Calculated properties

Boltzmann equation in PET-OMat, on a structure that the potential relaxed and DFT didn't gives Sm3LaO4Te2 [P4mm, #99] (temperature: 300) an off-diagonal share of the lattice thermal conductivity at 300 K in an MLIP-based BTE calculation of 2.71 %, a four-phonon scattering fraction for heat-carrying phonons at 300 K (BTE, MLIP) of 8.7 %, a phonon mean free path at which the normalized cumulative κL reaches 0.5 (BTE with an MLFF, T = 300 K) of 18.0 nm, an a-axis lattice thermal conductivity at 300 K (BTE, machine-learned potential) of 9.11 W/m-K, a lattice thermal conductivity along the b axis at 300 K from the Boltzmann transport equation with a machine-learning potential of 9.11 W/m-K and a κph ∥ c (300 K, BTE, ML potential) of 2.12 W/m-K. Boltzmann equation in PET-MAD, on a structure that the potential relaxed and DFT didn't gives Ag4Ba3Sr3Te14 [P63/m] (temperature: 300) an off-diagonal share of the lattice thermal conductivity at 300 K in an MLIP-based BTE calculation of 54.97 %, a four-phonon scattering fraction for heat-carrying phonons at 300 K (BTE, MLIP) of 10.7 %, a phonon mean free path at which the normalized cumulative κL reaches 0.5 (BTE with an MLFF, T = 300 K) of 9.0 nm, an a-axis lattice thermal conductivity at 300 K (BTE, machine-learned potential) of 0.29 W/m-K, a lattice thermal conductivity along the b axis at 300 K from the Boltzmann transport equation with a machine-learning potential of 0.29 W/m-K and a κph ∥ c (300 K, BTE, ML potential) of 0.46 W/m-K. Boltzmann equation in PET-MAD, on a structure that the potential relaxed and DFT didn't gives kesterite ZnCu2SiTe4 (temperature: 300) an off-diagonal share of the lattice thermal conductivity at 300 K in an MLIP-based BTE calculation of 0.81 %, a four-phonon scattering fraction for heat-carrying phonons at 300 K (BTE, MLIP) of 12.9 %, a phonon mean free path at which the normalized cumulative κL reaches 0.5 (BTE with an MLFF, T = 300 K) of 174.5 nm, an a-axis lattice thermal conductivity at 300 K (BTE, machine-learned potential) of 9.03 W/m-K, a lattice thermal conductivity along the b axis at 300 K from the Boltzmann transport equation with a machine-learning potential of 9.03 W/m-K and a κph ∥ c (300 K, BTE, ML potential) of 9.43 W/m-K. Boltzmann equation in PET-MAD, on a structure that the potential relaxed and DFT didn't gives magnesium zirconium oxide (Mg2Zr7O16) [P-1, #2] (temperature: 300) an off-diagonal share of the lattice thermal conductivity at 300 K in an MLIP-based BTE calculation of 38.03 %, a phonon mean free path at which the normalized cumulative κL reaches 0.5 (BTE with an MLFF, T = 300 K) of 14.0 nm, an a-axis lattice thermal conductivity at 300 K (BTE, machine-learned potential) of 2.54 W/m-K, a lattice thermal conductivity along the b axis at 300 K from the Boltzmann transport equation with a machine-learning potential of 2.52 W/m-K and a κph ∥ c (300 K, BTE, ML potential) of 2.48 W/m-K. Boltzmann equation in PET-MAD, on a structure that the potential relaxed and DFT didn't gives hafnium tin oxide (HfSn2O6) [P42/mnm, #136] (temperature: 300) an off-diagonal share of the lattice thermal conductivity at 300 K in an MLIP-based BTE calculation of 1.48 %, a four-phonon scattering fraction for heat-carrying phonons at 300 K (BTE, MLIP) of 3.5 %, a phonon mean free path at which the normalized cumulative κL reaches 0.5 (BTE with an MLFF, T = 300 K) of 84.9 nm, an a-axis lattice thermal conductivity at 300 K (BTE, machine-learned potential) of 24.68 W/m-K, a lattice thermal conductivity along the b axis at 300 K from the Boltzmann transport equation with a machine-learning potential of 24.68 W/m-K and a κph ∥ c (300 K, BTE, ML potential) of 26.90 W/m-K. Boltzmann equation in PET-MAD, on a structure that the potential relaxed and DFT didn't predicts that K2AgAl3Te6 [C2/c] (temperature: 300) has an off-diagonal share of the lattice thermal conductivity at 300 K in an MLIP-based BTE calculation of 30.81 %, a four-phonon scattering fraction for heat-carrying phonons at 300 K (BTE, MLIP) of 10.7 %, a phonon mean free path at which the normalized cumulative κL reaches 0.5 (BTE with an MLFF, T = 300 K) of 17.7 nm, an a-axis lattice thermal conductivity at 300 K (BTE, machine-learned potential) of 0.64 W/m-K, a lattice thermal conductivity along the b axis at 300 K from the Boltzmann transport equation with a machine-learning potential of 0.57 W/m-K and a κph ∥ c (300 K, BTE, ML potential) of 0.29 W/m-K. Boltzmann equation in PET-MAD, on a structure that the potential relaxed and DFT didn't predicts that lithium copper tantalum telluride (LiCu2TaTe4) [P-42m, #111] (temperature: 300) has an off-diagonal share of the lattice thermal conductivity at 300 K in an MLIP-based BTE calculation of 1.03 %, a four-phonon scattering fraction for heat-carrying phonons at 300 K (BTE, MLIP) of 11.4 %, a phonon mean free path at which the normalized cumulative κL reaches 0.5 (BTE with an MLFF, T = 300 K) of 82.8 nm, an a-axis lattice thermal conductivity at 300 K (BTE, machine-learned potential) of 6.57 W/m-K, a lattice thermal conductivity along the b axis at 300 K from the Boltzmann transport equation with a machine-learning potential of 6.57 W/m-K and a κph ∥ c (300 K, BTE, ML potential) of 1.44 W/m-K. Boltzmann equation in PET-MAD, on a structure that the potential relaxed and DFT didn't predicts that ruthenium osmium beryllium germanide (RuOsBe2Ge2) [Amm2, #38] (temperature: 300) has an off-diagonal share of the lattice thermal conductivity at 300 K in an MLIP-based BTE calculation of 0.63 %, a four-phonon scattering fraction for heat-carrying phonons at 300 K (BTE, MLIP) of 6.5 %, a phonon mean free path at which the normalized cumulative κL reaches 0.5 (BTE with an MLFF, T = 300 K) of 38.6 nm, an a-axis lattice thermal conductivity at 300 K (BTE, machine-learned potential) of 11.75 W/m-K, a lattice thermal conductivity along the b axis at 300 K from the Boltzmann transport equation with a machine-learning potential of 12.22 W/m-K and a κph ∥ c (300 K, BTE, ML potential) of 15.84 W/m-K. Boltzmann equation in PET-MAD, on a structure that the potential relaxed and DFT didn't predicts that MgZn4S5 [I-4] (temperature: 300) has an off-diagonal share of the lattice thermal conductivity at 300 K in an MLIP-based BTE calculation of 0.72 %, a four-phonon scattering fraction for heat-carrying phonons at 300 K (BTE, MLIP) of 12.1 %, a phonon mean free path at which the normalized cumulative κL reaches 0.5 (BTE with an MLFF, T = 300 K) of 361.3 nm, an a-axis lattice thermal conductivity at 300 K (BTE, machine-learned potential) of 23.09 W/m-K, a lattice thermal conductivity along the b axis at 300 K from the Boltzmann transport equation with a machine-learning potential of 23.09 W/m-K and a κph ∥ c (300 K, BTE, ML potential) of 21.02 W/m-K. Boltzmann equation in PET-MAD, on a structure that the potential relaxed and DFT didn't gives YPO4 [I41/amd] (temperature: 300) an off-diagonal share of the lattice thermal conductivity at 300 K in an MLIP-based BTE calculation of 2.31 %, a four-phonon scattering fraction for heat-carrying phonons at 300 K (BTE, MLIP) of 6.3 %, a phonon mean free path at which the normalized cumulative κL reaches 0.5 (BTE with an MLFF, T = 300 K) of 41.9 nm, an a-axis lattice thermal conductivity at 300 K (BTE, machine-learned potential) of 12.75 W/m-K, a lattice thermal conductivity along the b axis at 300 K from the Boltzmann transport equation with a machine-learning potential of 12.75 W/m-K and a κph ∥ c (300 K, BTE, ML potential) of 24.11 W/m-K. In the lab, it shows a thermal conductivity of 12.02 W/(m K) (polycrystal, 98% dense, 293 K, from thermal diffusivity and specific heat). Boltzmann equation in PET-MAD, on a structure that the potential relaxed and DFT didn't predicts that mercury gallium tin arsenide (HgGa2SnAs4) [I-42m, #121] (temperature: 300, grain: 50) has an off-diagonal share of the lattice thermal conductivity at 300 K in an MLIP-based BTE calculation of 1.52 %, a four-phonon scattering fraction for heat-carrying phonons at 300 K (BTE, MLIP) of 11.6 %, a phonon mean free path at which the normalized cumulative κL reaches 0.5 (BTE with an MLFF, T = 300 K) of 100.9 nm, an a-axis lattice thermal conductivity at 300 K (BTE, machine-learned potential) of 6.32 W/m-K, a lattice thermal conductivity along the b axis at 300 K from the Boltzmann transport equation with a machine-learning potential of 6.32 W/m-K and a κph ∥ c (300 K, BTE, ML potential) of 5.19 W/m-K. Boltzmann equation in PET-MAD, on a structure that the potential relaxed and DFT didn't gives Ag2CdSnTe4 [I-4] (temperature: 300) an off-diagonal share of the lattice thermal conductivity at 300 K in an MLIP-based BTE calculation of 7.53 %, a four-phonon scattering fraction for heat-carrying phonons at 300 K (BTE, MLIP) of 28.4 %, a phonon mean free path at which the normalized cumulative κL reaches 0.5 (BTE with an MLFF, T = 300 K) of 65.5 nm, an a-axis lattice thermal conductivity at 300 K (BTE, machine-learned potential) of 1.21 W/m-K, a lattice thermal conductivity along the b axis at 300 K from the Boltzmann transport equation with a machine-learning potential of 1.21 W/m-K and a κph ∥ c (300 K, BTE, ML potential) of 1.13 W/m-K. Boltzmann equation in PET-MAD, on a structure that the potential relaxed and DFT didn't gives Ga2HgGeP4 [I-42m, #121] (temperature: 300, grain: 50) an off-diagonal share of the lattice thermal conductivity at 300 K in an MLIP-based BTE calculation of 0.57 %, a four-phonon scattering fraction for heat-carrying phonons at 300 K (BTE, MLIP) of 14.7 %, a phonon mean free path at which the normalized cumulative κL reaches 0.5 (BTE with an MLFF, T = 300 K) of 125.7 nm, an a-axis lattice thermal conductivity at 300 K (BTE, machine-learned potential) of 12.62 W/m-K, a lattice thermal conductivity along the b axis at 300 K from the Boltzmann transport equation with a machine-learning potential of 12.62 W/m-K and a κph ∥ c (300 K, BTE, ML potential) of 10.39 W/m-K. Boltzmann equation in PET-MAD, on a structure that the potential relaxed and DFT didn't gives NaCuO2 [C2/m] (temperature: 300) an off-diagonal share of the lattice thermal conductivity at 300 K in an MLIP-based BTE calculation of 2.00 %, a four-phonon scattering fraction for heat-carrying phonons at 300 K (BTE, MLIP) of 14.0 %, a phonon mean free path at which the normalized cumulative κL reaches 0.5 (BTE with an MLFF, T = 300 K) of 25.8 nm, an a-axis lattice thermal conductivity at 300 K (BTE, machine-learned potential) of 5.90 W/m-K, a lattice thermal conductivity along the b axis at 300 K from the Boltzmann transport equation with a machine-learning potential of 35.06 W/m-K and a κph ∥ c (300 K, BTE, ML potential) of 7.74 W/m-K. Boltzmann equation in PET-OMat, on a structure that the potential relaxed and DFT didn't gives sodium molybdenum oxide (NaMoO2) [R-3m, #166] (temperature: 300) an off-diagonal share of the lattice thermal conductivity at 300 K in an MLIP-based BTE calculation of 1.22 %, a four-phonon scattering fraction for heat-carrying phonons at 300 K (BTE, MLIP) of 16.5 %, a phonon mean free path at which the normalized cumulative κL reaches 0.5 (BTE with an MLFF, T = 300 K) of 24.6 nm, an a-axis lattice thermal conductivity at 300 K (BTE, machine-learned potential) of 19.22 W/m-K, a lattice thermal conductivity along the b axis at 300 K from the Boltzmann transport equation with a machine-learning potential of 19.22 W/m-K and a κph ∥ c (300 K, BTE, ML potential) of 4.68 W/m-K. Boltzmann equation in PET-OMat, on a structure that the potential relaxed and DFT didn't gives copper thorium oxide (Cu6ThO8) [Fm-3m, #225] (temperature: 300, grain: 50) an off-diagonal share of the lattice thermal conductivity at 300 K in an MLIP-based BTE calculation of 3.25 %, a four-phonon scattering fraction for heat-carrying phonons at 300 K (BTE, MLIP) of 4.2 %, a phonon mean free path at which the normalized cumulative κL reaches 0.5 (BTE with an MLFF, T = 300 K) of 76.6 nm, an a-axis lattice thermal conductivity at 300 K (BTE, machine-learned potential) of 9.53 W/m-K, a lattice thermal conductivity along the b axis at 300 K from the Boltzmann transport equation with a machine-learning potential of 9.53 W/m-K and a κph ∥ c (300 K, BTE, ML potential) of 9.53 W/m-K. Boltzmann equation in PET-MAD, on a structure that the potential relaxed and DFT didn't predicts that ZnSi2S [R3m, #160] (temperature: 300) has an off-diagonal share of the lattice thermal conductivity at 300 K in an MLIP-based BTE calculation of 0.40 %, a four-phonon scattering fraction for heat-carrying phonons at 300 K (BTE, MLIP) of 9.4 %, a phonon mean free path at which the normalized cumulative κL reaches 0.5 (BTE with an MLFF, T = 300 K) of 78.8 nm, an a-axis lattice thermal conductivity at 300 K (BTE, machine-learned potential) of 24.67 W/m-K, a lattice thermal conductivity along the b axis at 300 K from the Boltzmann transport equation with a machine-learning potential of 24.67 W/m-K and a κph ∥ c (300 K, BTE, ML potential) of 19.25 W/m-K. Boltzmann equation in PET-MAD, on a structure that the potential relaxed and DFT didn't predicts that beryllium vanadium oxide (Be4V2O9) [P-4, #81] (temperature: 300, grain: 20) has an off-diagonal share of the lattice thermal conductivity at 300 K in an MLIP-based BTE calculation of 0.77 %, a four-phonon scattering fraction for heat-carrying phonons at 300 K (BTE, MLIP) of 3.1 %, a phonon mean free path at which the normalized cumulative κL reaches 0.5 (BTE with an MLFF, T = 300 K) of 93.9 nm, an a-axis lattice thermal conductivity at 300 K (BTE, machine-learned potential) of 23.13 W/m-K, a lattice thermal conductivity along the b axis at 300 K from the Boltzmann transport equation with a machine-learning potential of 23.13 W/m-K and a κph ∥ c (300 K, BTE, ML potential) of 27.75 W/m-K. Boltzmann equation in PET-MAD, on a structure that the potential relaxed and DFT didn't predicts that ordered Mg0.25Zn0.75O [P3m1, #156] (temperature: 300, grain: 20) has an off-diagonal share of the lattice thermal conductivity at 300 K in an MLIP-based BTE calculation of 0.55 %, a four-phonon scattering fraction for heat-carrying phonons at 300 K (BTE, MLIP) of 8.1 %, a phonon mean free path at which the normalized cumulative κL reaches 0.5 (BTE with an MLFF, T = 300 K) of 93.8 nm, an a-axis lattice thermal conductivity at 300 K (BTE, machine-learned potential) of 40.53 W/m-K, a lattice thermal conductivity along the b axis at 300 K from the Boltzmann transport equation with a machine-learning potential of 40.53 W/m-K and a κph ∥ c (300 K, BTE, ML potential) of 27.76 W/m-K. Boltzmann equation in PET-MAD, on a structure that the potential relaxed and DFT didn't predicts that CdS [F-43m] (temperature: 300) has an off-diagonal share of the lattice thermal conductivity at 300 K in an MLIP-based BTE calculation of 1.28 %, a four-phonon scattering fraction for heat-carrying phonons at 300 K (BTE, MLIP) of 42.0 %, a phonon mean free path at which the normalized cumulative κL reaches 0.5 (BTE with an MLFF, T = 300 K) of 173.0 nm, an a-axis lattice thermal conductivity at 300 K (BTE, machine-learned potential) of 14.21 W/m-K, a lattice thermal conductivity along the b axis at 300 K from the Boltzmann transport equation with a machine-learning potential of 14.21 W/m-K and a κph ∥ c (300 K, BTE, ML potential) of 14.21 W/m-K. Experimentally, CdS (greenockite, P63mc) has a thermal conductivity of 14 W/(m K) (in the basal plane). Experimentally, CdS (phase not stated) has a thermal conductivity of 20 W/(m K) (along c, 300 K, impurities at least 1e16 cm-3). Boltzmann equation in PET-MAD, on a structure that the potential relaxed and DFT didn't gives ordered MgSe0.5S0.5 [P-4m2, #115] (temperature: 300) an off-diagonal share of the lattice thermal conductivity at 300 K in an MLIP-based BTE calculation of 0.40 %, a four-phonon scattering fraction for heat-carrying phonons at 300 K (BTE, MLIP) of 10.4 %, a phonon mean free path at which the normalized cumulative κL reaches 0.5 (BTE with an MLFF, T = 300 K) of 106.5 nm, an a-axis lattice thermal conductivity at 300 K (BTE, machine-learned potential) of 23.48 W/m-K, a lattice thermal conductivity along the b axis at 300 K from the Boltzmann transport equation with a machine-learning potential of 23.48 W/m-K and a κph ∥ c (300 K, BTE, ML potential) of 18.27 W/m-K. Boltzmann equation in PET-MAD, on a structure that the potential relaxed and DFT didn't predicts that SnCd3Cu9As3S13 [R3, #146] (temperature: 300) has an off-diagonal share of the lattice thermal conductivity at 300 K in an MLIP-based BTE calculation of 41.07 %, a four-phonon scattering fraction for heat-carrying phonons at 300 K (BTE, MLIP) of 19.5 %, a phonon mean free path at which the normalized cumulative κL reaches 0.5 (BTE with an MLFF, T = 300 K) of 18.6 nm, an a-axis lattice thermal conductivity at 300 K (BTE, machine-learned potential) of 0.54 W/m-K, a lattice thermal conductivity along the b axis at 300 K from the Boltzmann transport equation with a machine-learning potential of 0.54 W/m-K and a κph ∥ c (300 K, BTE, ML potential) of 0.63 W/m-K. Boltzmann equation in PET-MAD, on a structure that the potential relaxed and DFT didn't predicts that ordered Ga0.25Al0.75Sb [P-43m, #215] (temperature: 300) has an off-diagonal share of the lattice thermal conductivity at 300 K in an MLIP-based BTE calculation of 1.00 %, a four-phonon scattering fraction for heat-carrying phonons at 300 K (BTE, MLIP) of 20.0 %, a phonon mean free path at which the normalized cumulative κL reaches 0.5 (BTE with an MLFF, T = 300 K) of 874.8 nm, an a-axis lattice thermal conductivity at 300 K (BTE, machine-learned potential) of 32.24 W/m-K, a lattice thermal conductivity along the b axis at 300 K from the Boltzmann transport equation with a machine-learning potential of 32.24 W/m-K and a κph ∥ c (300 K, BTE, ML potential) of 32.24 W/m-K. Boltzmann equation in PET-MAD, on a structure that the potential relaxed and DFT didn't gives lead titanium oxide (Pb2TiO6) [Pbcn, #60] (temperature: 300, grain: 50) an off-diagonal share of the lattice thermal conductivity at 300 K in an MLIP-based BTE calculation of 11.85 %, a four-phonon scattering fraction for heat-carrying phonons at 300 K (BTE, MLIP) of 5.0 %, a phonon mean free path at which the normalized cumulative κL reaches 0.5 (BTE with an MLFF, T = 300 K) of 33.4 nm, an a-axis lattice thermal conductivity at 300 K (BTE, machine-learned potential) of 4.85 W/m-K, a lattice thermal conductivity along the b axis at 300 K from the Boltzmann transport equation with a machine-learning potential of 3.21 W/m-K and a κph ∥ c (300 K, BTE, ML potential) of 4.95 W/m-K.